[r2SCAN] PrPd5Al2 [I4/mmm, no. 139]: resistivity at 300 K = 12 μΩ cm
[PBEsol] MoP2 [Cmc21, no. 36]: resistivity at 300 K = 41 μΩ cm [observed: resistivity = 25.78 μΩ cm (orthorhombic Cmc21, single crystal, 300 K, four-probe resistivity)]
[r2SCAN] Li2IrSn [F-43m, no. 216]: resistivity at 300 K = 9 μΩ cm
[r2SCAN] Pt2BeSi3 [P-4m2, no. 115]: resistivity at 300 K = 23 μΩ cm
[r2SCAN] TiCuGaSi [Pmmm, no. 47]: resistivity at 300 K = 11 μΩ cm
[PBEsol] CaNi2B2N [I4/mmm]: resistivity at 300 K = 26 μΩ cm
[PBEsol] SrAlSi [P-6m2, no. 187]: resistivity at 300 K = 46 μΩ cm
[r2SCAN] Li4RhH4 [I4/m, no. 87]: resistivity at 300 K = 16 μΩ cm
[r2SCAN] Pd2Be [I4/mmm, no. 139]: resistivity at 300 K = 3 μΩ cm
[r2SCAN] CoNi3Be4 [Im-3m, no. 229]: resistivity at 300 K = 4 μΩ cm
[r2SCAN] ThPdIn [P-62m, no. 189]: resistivity at 300 K = 46 μΩ cm
[r2SCAN] Li2RhH2 [I4/mmm]: resistivity at 300 K = 11 μΩ cm
[r2SCAN] Zr2N [P42/mnm, no. 136]: resistivity at 300 K = 28 μΩ cm
[PBEsol] YZnSi [P-6m2, no. 187]: resistivity at 300 K = 21 μΩ cm
[PBEsol] IrCuBe2 [P4/mmm, no. 123]: resistivity at 300 K = 7 μΩ cm
[PBEsol] ZrCu2P2 [P-3m1, no. 164]: resistivity at 300 K = 19 μΩ cm